Mn2CoAl3 (P4/mmm), -3% equibiaxial strain in (001)
functional: GGA-PBEsol
lattice parameter along the a axis: 2.684 Å
lattice parameter c: 10.00 Å
density ρ: 5.756 g/cc
mean nearest-neighbour distance: 2.500 Å
smallest first-neighbour distance of manganese: 2.573 Å
maximum first-shell Mn–neighbour separation r_max: 2.684 Å

ScAgSi2 (P4/nmm)
functional: HSE
lowest q = 0 optical phonon frequency ν_opt (minus sign if imaginary): 77.56 1/cm

ordered CdSe0.5Te0.5 (P3m1), sheared by +1.5% between the [0001] and [11-20] axes
functional: GGA-PBEsol
elastic strain energy: 0.256 meV per atom
shearing stress (τ): 0.176 GPa

Cu2HgSnSeS2Te (Cm)
functional: r²SCAN
θD^el: 216.7 K

dhcp aluminium, +1.5% equibiaxial strain in (0001)
functional: LDA
DOS within ~0.2 eV of EF: 0.392 states/eV per atom
Fermi velocity averaged over the Fermi surface: 12.96 10⁵ m/s
elastic strain energy: 3.650 meV per atom
average in-plane stress (σxx + σyy)/2 (tensile > 0): 2.072 GPa

Ta2MoSe2Te4 (P3m1)
functional: vdW-DF-C09
remark: doubtful: it includes the strain energy of another functional's geometry
formation enthalpy: -0.34 eV per atom

manganese monoboride (MnB) (Cmcm)
functional: PBEsol+SOC
total magnetic moment per atom: 0.83 μB per atom
measured: saturation moment per atom = 0.77 μB (10 K, vibrating-sample magnetometry)

tetra-auricupride (AuCu)
functional: rev-vdW-DF2
volume per atom: 14.8 A^3/atom
measured: volume = 14.39 Å³/atom (diffraction)

BaAu2SnSeS3 (P1)
functional: HSE
theoretical energy gap: 1.38 eV

MgCu7S5Se3 (P3m1)
functional: GGA-PBEsol
volume per atom: 18.5 A^3/atom

AlGa4PAs4 (R3m)
functional: GGA-PBEsol
volume per atom: 22.2 A^3/atom

Zn3STe2 (P3m1)
functional: HSE
me*: 0.18 m_0

Pb2SnSTe2 (I4/mmm), at 3 GPa
functional: r²SCAN
theoretical direct band gap: 0.244 eV

indium(II) selenide (InSe) (C2/m)
functional: r2SCAN+D3(BJ)
remark: doubtful: it relaxed to a cell whose proportions differ from the given one's by over 8%
me*: 0.25 m_0
measured: InSe (phase not stated): electron mass = 0.143 m_e

CuMnOF3 (P21)
functional: PBE+U
largest atomic spin magnetic moment: 3.930 μ_B

B2 TiAu (Pm-3m), at 5 GPa
functional: AM05
DOS within ~0.2 eV of EF: 1.673 states/eV per atom
Fermi velocity averaged over the Fermi surface: 2.722 10⁵ m/s
largest atomic spin magnetic moment: 0.000 μ_B
measured: TiAu (Pmma): ordered moment = 0.15 μB (for Ti, at 2 K, by neutron diffraction, on a polycrystal)